elpasolite Cs2NaBiCl6 / derived from HSE06, and from the study of self-trapping (r2SCAN+rVV10, with the carrier's self-interaction removed) / calculated band gap minus the self-trapped hole level depth 3.23 eV
CaNiO3 (P6322) / r2SCAN+U / formation energy from the elements -1.84 eV atom⁻¹
CoNi3Ga4(110) surface (Im-3m, no. 229), slab: large / r²SCAN / ΔE_H* (r2SCAN) -0.25 eV / ΔE_S* (r2SCAN) -1.25 eV / r²SCAN adsorption energy difference ΔE_H* − ΔE_S* 1.00 eV
wurtzite ZnTe (P63mc, no. 186), point defect H(i) / r2SCAN, against HSE06's band edges / donor ionisation energy (EC − ED) 1.28 eV / acceptor ionization energy ΔEA from the valence band edge 0.98 eV / deepest defect transition level, from the nearer of the VBM and CBM 0.98 eV / E_f(H_i⁺, EF = E_VBM) 1.30 eV
CaPbMg7Si7F48 (R3, no. 146) / HSE / calculated Eg 6.32 eV
ThSb3N (P21/m) / DFT-LDA / formation energy from the elements -0.83 eV atom⁻¹
Sc5AsS6 (P1) / r²SCAN / calculated Eg 0.82 eV
CuI (P-3m1) / r²SCAN / compression modulus 17 GPa; vs experiment: CuI (F-43m): bulk modulus = 36.6 GPa (powder, high-pressure neutron diffraction)
antiperovskite Co3ZnN(100) surface, non-spin-polarized / r²SCAN / specific surface energy 1.68 J/m²
Hg2GeSiAs4 (I-4), interstitial H / a hydrogen-like model (on r2SCAN+rVV10's band mass) (remark: a hydrogen-like estimate) / deepest defect transition level, from the nearer of the VBM and CBM 0.00 eV / donor ionisation energy (EC − ED) 0.00 eV
NaVN2 (R3, no. 146) / r²SCAN / compression modulus 49 GPa
Ni20GaGe2B6 (Fm-3m) / r²SCAN / formation energy from the elements -0.29 eV atom⁻¹
BaThP2 (R-3m, no. 166) / r²SCAN / calculated Eg 0.64 eV
K3Yb2(PO4)3 (Ia-3d, no. 230) / HSE / calculated Eg 4.47 eV
KSr2NClF (P3m1) / r²SCAN / V/N 21.8 Å^3/atom
Ga4Ge3O12 (P2/m, no. 10) / HSE / electron Fermi-surface complexity factor calculated with the HSE06 hybrid functional 1 / minimum eigenvalue of the electron effective mass tensor at the HSE06 level 0.26 m₀ / largest principal electron effective mass (HSE06) 0.33 m₀ / minimum vertical separation between the two lowest conduction bands near the CBM (HSE06) 1.44 eV / assured electron complexity factor (HSE06) 1 / assured DOS mass md* for electrons from HSE06 0.29 m₀